Computed values

## β-disodium disulfide, +3% biaxial (0001) strain at constant perpendicular cell length
CHGNet 0.3.0 (machine-learned potential) results
energy relative to the unstrained structure: 6.361 meV/atom
direction-averaged in-plane stress σ_ip (positive for tension): 1.369 GPa

## cubic CoCu (Fd-3m, #227)
DFT-PBEsol results
mean atomic volume: 10.9 A^3/atom

## rhombohedral magnesium silicon nitride (R3m, #160)
AM05 results
enthalpy of formation: -0.95 eV per atom

## hcp vanadium metal (P63/mmc, #194)
DFT (LDA) results
remark: doubtful
D_calc: 6.546 g/cc
experiment: V (Im-3m): density = 6100 kg/m³, or 6.1 g/cm³ (at STP)

## ZnSnO2 (Pm), at 4 GPa
DFT-PBE results
calculated energy band gap: 0.00 eV

## polar orthorhombic hafnium(IV) oxide (Pca21, #29)
PET-OMAD-S (machine-learned potential) results
mean atomic volume: 10.9 A^3/atom
experiment: HfO2 (P21/c): volume = 11.53 Å³/atom (diffraction)

## rhombohedral MgSiCSe (R3m, #160)
MACE-MPA-0 (machine-learned potential) results
remark: without LO-TO splitting
top zone-centre optical mode: 764 cm-1

## NiSO4 (Cmcm)
DFT-PBE results
total magnetic moment per atom: 0.33 μB/atom